Computed values

Compound & Symmetry & System & lab value & Theory & Remark & Result \\
\hline
AuYBaTe2Se & Cmcm & - & - & r2SCAN+rVV10 & - & E_f -1.55 eV per atom \\
L10 CoNi & P4/mmm & double counting: fixed, bands: pbesol, kelvin: 600 & - & PBEsol+DMFT at 600 K with a fixed double counting, paramagnetic & - & DMFT bandgap E_g in the PM phase 0.0 eV; effective mass enhancement from dynamical mean-field theory 2.31; DMFT electronic specific heat coefficient per formula unit 39.5 mJ/(mol K²); max. long-lived local moment m_z (DMFT, PM phase) 1.02 μB; largest DMFT instantaneous local moment m_inst along the spin quantisation axis 1.68 μB \\
Pd3Te2 (palladium telluride) & R32 & - & - & DFT-r2SCAN & - & E_f -0.40 eV per atom \\
SrSc2TiS6 (strontium scandium titanium sulfide) & P21/c & - & - & DFT-r2SCAN & - & E_f -2.04 eV per atom \\
Sc3TiMnP5 (scandium titanium manganese phosphide) & P63/mmc & - & - & r2SCAN+rVV10 & - & E_f -1.35 eV per atom \\
InGa2AlO6 & C2 & - & - & DFT-r2SCAN & - & crystallographic density D_x 5.65 g cm⁻³; ΔE vs. competing phases 19 meV/atom; cohesive energy E_c 5.19 eV per atom \\
Co2IrO4 (cobalt iridium oxide) & P-3m1 & - & - & r2SCAN+U & - & E_f -1.02 eV per atom \\
AlAu2P3S12 & P-42m & - & - & rev-vdW-DF2 & - & crystallographic density D_x 3.05 g cm⁻³; ΔE vs. competing phases 33 meV/atom \\
AlScO3 perovskite & Pnma & - & - & DFT-HSE06 & - & calculated smallest direct gap 6.74 eV \\
Mg2Si5N8 & Cc & - & - & DFT-HSE06 & - & calculated smallest direct gap 4.78 eV \\
Ca2FeNbO6 & P21/c & - & - & DFT-r2SCAN & - & bulk modulus K 174 GPa \\
Rb3AgO(NO3)F & P-6 & - & - & DFT-r2SCAN & - & E_f -1.27 eV per atom \\
Lu2O3 (lutetium oxide) & R-3c & treated as non-magnetic & Lu2O3 (I213): volume = 13.94 Å³/atom (diffraction) & r2SCAN+U & - & cell volume per atom 13.6 Å3/atom \\
BaC2 (barium carbide) & P42/mnm & - & - & diffusion Monte Carlo on cohesion (with LDA's fixed nodes, against r2SCAN+rVV10) & - & DMC correction to E_coh -0.12 eV per atom \\
BaMg2Sn & P4/nmm & - & - & DFT-r2SCAN & - & crystallographic density D_x 4.01 g cm⁻³; ΔE vs. competing phases 47 meV/atom; cohesive energy E_c 2.66 eV per atom; total DOS at the Fermi energy 0.27 per eV per atom \\
Na5GeP3 & P21/c & - & - & DFT-HSE06 & - & calculated smallest direct gap 1.88 eV; crystallographic density D_x 2.41 g cm⁻³; ΔE vs. competing phases -11 meV/atom \\
SrNi2O4 (strontium nickel oxide) & P-1 & double counting: following, kelvin: 600 & - & PBEsol+DMFT at 600 K & - & magnetic-ion contribution to the states at the poorer edge of that gap 49 % \\
Mg3CoNiAl & F-43m & - & - & DFT-r2SCAN & - & E_f -0.20 eV per atom \\
K2NiAs2 (potassium nickel arsenide) & Cmcm & (0 1 0)-oriented surface, treated as non-magnetic & - & r2SCAN+rVV10 & - & IP 1.36 eV \\
WVSrBaO6 & R-3 & - & - & r2SCANh & - & cell volume per atom 13.2 Å3/atom \\
Ta2O5 (tantalum oxide) & I41/amd & treated as non-magnetic & Ta2O5 (phase not stated): formation enthalpy = -488.8 kcal/mol, or -3.028 eV/atom (298 K, combustion calorimetry) & r2SCAN+rVV10 & - & E_f -3.11 eV per atom \\
Mn2IrPd & P4/mmm & - & - & DFT-r2SCAN & - & E_f -0.33 eV per atom \\
LuNiO2 & C2/m & - & - & r2SCAN+U & - & crystallographic density D_x 7.58 g cm⁻³; ΔE vs. competing phases 312 meV/atom \\
CsMoN2 (cesium molybdenum nitride) & Fd-3m & - & - & DFT-r2SCAN & - & crystallographic density D_x 5.20 g cm⁻³; ΔE vs. competing phases 6 meV/atom; cohesive energy E_c 4.56 eV per atom; total DOS at the Fermi energy 0.35 per eV per atom \\
Zr6Si (zirconium silicide) & P4/nbm & - & - & DFT-r2SCAN & - & E_f -0.26 eV per atom \\
FeOsO4 (iron osmium oxide) & P-421m & - & - & r2SCAN+U & - & crystallographic density D_x 8.06 g cm⁻³; ΔE vs. competing phases 7 meV/atom \\
Li4AsN3 & Ibca & (103) surface & - & DFT-r2SCAN & may be polar & surface energy per unit area 1.18 J m⁻² \\
intermetallic NiPt & I41/amd & - & Ni0.5Pt0.5 (alloy, Fm-3m): ordered moment = 0.28 μB (for Ni, magnetic diffuse neutron scattering), saturation moment per atom = 0.22 μB (average moment per atom) & DFT-r2SCAN & - & max. atomic moment 0.90 μB; spontaneous magnetization 0.56 T; magnitude of the spin polarisation P at the Fermi energy 68 %; energy of the lowest non-ferromagnetic order relative to the ferromagnetic state 74 meV per magnetic atom \\
Be4As2Te & P42/nmc & - & - & r2SCAN+rVV10 & - & bulk modulus K 76 GPa \\
NiGaO3 (nickel gallium oxide) & P-1 & - & - & r2SCAN+U & the magnetic order is undecided & max. atomic moment 1.00 μB; spontaneous magnetization 0.00 T; energy of the lowest non-ferromagnetic order relative to the ferromagnetic state 0.0 meV per magnetic atom \\
Li2VMo3N6 (lithium vanadium molybdenum nitride) & P63/mcm & (11-20)-oriented surface & - & DFT-r2SCAN & - & surface energy per unit area 2.39 J m⁻² \\
Tc4Cr2NaO5F13 & C2 & - & - & r2SCAN+U & - & crystallographic density D_x 4.31 g cm⁻³; ΔE vs. competing phases 61 meV/atom \\